Simulation summary

In experiments on unstrained BaZn2As2 (Pnma), the volume is 23.19 Å³/atom (diffraction). DFT (LDA) predicts that barium zinc arsenide (BaZn2As2) in P-3m1 (biaxially strained by +2% in the (0001) plane) has a volume per atom of 23.5 Å^3/atom.

MACE-MPA-0 (machine-learned potential) predicts that CdHg4Se3Te2 in Cm has a volume per atom of 33.4 Å^3/atom.

DFT (r2SCAN) predicts that the La-Zn-Ga compound LaZn4Ga2 in Cmmm has a volume per atom of 18.0 Å^3/atom.

DFT-PBEsol predicts that the Fe-Ni-Au compound FeNi2Au in R-3m (biaxially strained by +1.5% in the (0001) plane) has a volume per atom of 12.8 Å^3/atom.

PET-OMat-S (machine-learned potential) predicts that lead ruthenium oxide (PbRuO3) in Pnma (under 2 GPa pressure) has a volume per atom of 12.5 Å^3/atom.

MS0 predicts that Sc2In2GaN5 in R-3m has a volume per atom of 11.5 Å^3/atom.

PET-OMat-S (machine-learned potential) gives neptunium sulfide (Np2S5) in P42/nmc a volume per atom of 19.5 Å^3/atom.

Measurements on TaCo3 (Pm-3m) find a volume of 12.36 Å³/atom (diffraction). DFT-PBEsol predicts that L12 TaCo3 in Pm-3m has a volume per atom of 11.5 Å^3/atom.